DFT (PBEsol) gives BaLaO (barium lanthanum oxide) [P4/nmm] a cell volume per atom of 37 Å³ per atom.
r2SCAN+rVV10 gives Hf5Al2C3 [R-3m] a cell volume per atom of 16 Å³ per atom.
r2SCAN meta-GGA gives Y2TiNi3 [R-3m] a cell volume per atom of 17 Å³ per atom.
r2SCAN+rVV10 predicts that AgCdGaTe$_{3}$ (silver cadmium gallium telluride) [Cc] has a cell volume per atom of 32 Å³ per atom.
r2SCAN meta-GGA gives intermetallic Fe$_{2}$Al$_{9}$ [P2$_{1}$/c] a cell volume per atom of 15 Å³ per atom.
r2SCAN+rVV10 gives ordered SiTe$_{0.875}$S$_{0.125}$ [R3m] a cell volume per atom of 24 Å³ per atom.
r2SCAN meta-GGA predicts that Hf$_{2}$Ti$_{2}$C$_{3}$ (hafnium titanium carbide) [R-3m] has a cell volume per atom of 13 Å³ per atom.
HSE06+D3 gives Si$_{2}$Se [P2$_{1}$2$_{1}$2] a cell volume per atom of 21 Å³ per atom.
r2SCAN+U gives Pb4BiFeTi4O15 [Cmm2] a cell volume per atom of 13 Å³ per atom.
r2SCAN+rVV10 predicts that ottemannite Sn2S3 [Pnma] has a cell volume per atom of 24 Å³ per atom. When it is measured, the volume is 23.34 Å³/atom (diffraction).
r2SCAN+rVV10 predicts that LiSnS2 [R-3m] has a cell volume per atom of 19 Å³ per atom.
HSE06+D3 gives ZnCN$_{2}$ [I-42d] a cell volume per atom of 13 Å³ per atom. Experiment gives it a volume of 13.16 Å³/atom (293 K, diffraction).
r2SCAN meta-GGA gives RuNbO4 [C2/m] (no spin) a cell volume per atom of 11 Å³ per atom.
r2SCAN meta-GGA gives alpha-BeO a cell volume per atom of 7 Å³ per atom. When BeO (P63mc) is measured, the volume is 6.90 Å³/atom (diffraction).
r2SCAN meta-GGA predicts that In$_{2}$Ti$_{2}$O$_{7}$ (indium titanium oxide) [C2/m] has a cell volume per atom of 14 Å³ per atom.
r2SCAN meta-GGA gives EuB$_{2}$O$_{4}$ [Pbcn] a cell volume per atom of 12 Å³ per atom. Experiment gives EuB2O4 (Pbcn) a volume of 12.34 Å³/atom (diffraction).